trigonal GeSi3O8 (No. 156) was studied in r2SCAN, where its lattice constant a equals 5.321 Å, its lattice constant c equals 8.712 Å, its density equals 2.215 g/cm³ and its mean distance to the nearest neighbour equals 1.611 Å. fcc VH2 was studied in LDA (remark: without LO-TO splitting), where its top optical phonon equals 1401 cm⁻¹. trigonal Ge2Sb2Se5 (No. 164) was studied in rev-vdW-DF2, where its energy of formation equals -0.26 eV per atom. Within HSE06, a two-dimensional crystal of LiAlBr4 (lattice fixed to that of LiAlCl4) is found to have an electron affinity of 3.22 eV. Within PBEsol, hexagonal K5CuSe3 (No. 189) (ε_biax = +0.75% in the (0001) plane) is found to have an energy relative to the unstrained cell of 0.517 meV/atom and a mean in-plane stress, positive in tension of 0.363 GPa. trigonal Ti7Pt15Ni6 (No. 164) was studied in PBE, where its volume equals 14.4 Å³ per atom. Within MACE-MPA-0 (machine-learned potential), tetragonal ZrOSe (No. 119) is found to have a volume of 21.0 Å³ per atom. orthorhombic Sc3NiO6 (No. 36) was studied in r2SCAN, where its net moment equals 0.30 μB per atom. Within GW (G0W0@PBE), trigonal WSSe (No. 164) is found to have a theoretical smallest direct gap of 2.178 eV. As measured, WSSe (alloy, P63/mmc) has an optical gap of 1.77 eV (1 layer, micro-photoluminescence peak). rhombohedral Zn2SnSiO6 (No. 146) (ε_biax = +1% in the (11-20) plane) was studied in LDA, where its theoretical smallest direct gap equals 2.064 eV. monoclinic Bi4NO4Br (No. 12) was studied in PBEsol, where its lattice constant a equals 11.84 Å, its lattice constant b equals 3.596 Å, its lattice constant c equals 8.529 Å, its density equals 9.229 g/cm³, its mean distance to the nearest neighbour equals 2.310 Å and its β of the conventional cell equals 99.92 °. Within PBE, tetragonal BaCuOF (No. 129) is found to have an energy of formation of -1.93 eV per atom. monoclinic BiMnSe3 (No. 12) was studied in rev-vdW-DF2, where its net moment equals 0.00 μB per atom. Within r2SCAN, orthorhombic Ba3Zr2SnO9 (No. 25) (lattice fixed to that of Ba3Ti2SnO9) is found to have a mean electron mass of 0.51 electron masses. A two-dimensional crystal of GeSb2Se2Te2 (uniaxial strain of +2.25% parallel to the shortest primitive vector, no Poisson relaxation) was studied in HSE06 (remark: doubtful: the k-points may have missed a band edge, or a crossing of bands), where its theoretical band gap equals 0.89 eV. rhombohedral Ga4AlN5 (No. 160) was studied in PBE+D3, where its theoretical band gap equals 2.07 eV. In experiments on Al0.2Ga0.8N (alloy, P63mc), the optical gap is 3.88 eV (film, 298 K, n-type, on sapphire, transmission cut-off near 320 nm, optical transmission). tetragonal LaGaGe (No. 109) was studied in AM05, where its density of states within about 0.2 eV of the Fermi level equals 0.331 states/eV per atom. A sheet of BiSbSe3 was studied in PBE0@PBE (remark: doubtful), where its electron affinity equals 4.54 eV. Within r2SCAN, hexagonal GdCuPb (No. 194) is found to have a largest spin moment on one atom of 6.863 μB. SnPS3 (P21/c) (+1.5% biaxial strain in the (001) plane) was studied in PBE, where its lattice constant a equals 6.725 Å, its lattice constant b equals 7.820 Å, its lattice constant c equals 11.37 Å, its density equals 3.317 g/cm³, its mean distance to the nearest neighbour equals 2.186 Å and its shortest distance from S to its first shell of neighbours equals 2.031 Å. When unstrained SnPS3 (monoclinic, first modification) is measured, the density is 3.54 g/cm³. Within rev-vdW-DF2, orthorhombic WMo3Te8 (No. 44) (uniaxial strain ∥ [100]: -0.5%) is found to have a theoretical band gap of 0.73 eV. monoclinic LuGaO3 (No. 12) was studied in PBE, where its mean distance from the Lu site to its 6 nearest neighbours equals 2.223 Å. Within PBE, rhombohedral Na3H6AsO7 (No. 146) is found to have an energy of formation of -1.36 eV per atom. Within optB88-vdW, cubic CsRbSnBr6 (No. 216) is found to have an energy of formation of -1.70 eV per atom. Within RPBE, hexagonal AgIn (No. 187) (uniaxial strain ∥ [11-20]: +2.25%) is found to have a volume of 22.5 Å³ per atom. t-Se (uniaxial strain ∥ [11-20]: -1.5%) was studied in revPBE+D3, where its lowest optical phonon at the zone centre (negative if imaginary) equals 110.7 cm⁻¹. Within PBEsol, SnSiO4 (C2) is found to have a volume of 18.1 Å³ per atom. Within PET-OMAD-S (machine-learned potential), rhombohedral PbSnSSe (No. 160) is found to have a shear modulus (Hill average) of 24.59 GPa, a Young's modulus (Hill average) of 63.83 GPa, an elastic constant C11 of 85.32 GPa, an elastic constant C12 of 29.90 GPa, an elastic constant C13 of 44.01 GPa and an elastic constant C33 of 67.30 GPa. cubic LiScCo4Se8 (No. 216) was studied in LDA, where its theoretical smallest direct gap equals 0.425 eV. Within optB88-vdW, orthorhombic PbGeS2 (No. 26) (uniaxial strain ∥ [100]: -1.5%) is found to have a volume of 24.9 Å³ per atom. Within revPBE, MgCu2 (Fd-3m) is found to have a theoretical band gap of 0.00 eV. Experiment gives it a band gap of 0 eV (a metal, no gap). Within r2SCAN, monoclinic TaVO5 (No. 11) (uniaxial strain ∥ [100]: -3%) (remark: doubtful) is found to have a mean electron mass of 3.57 electron masses.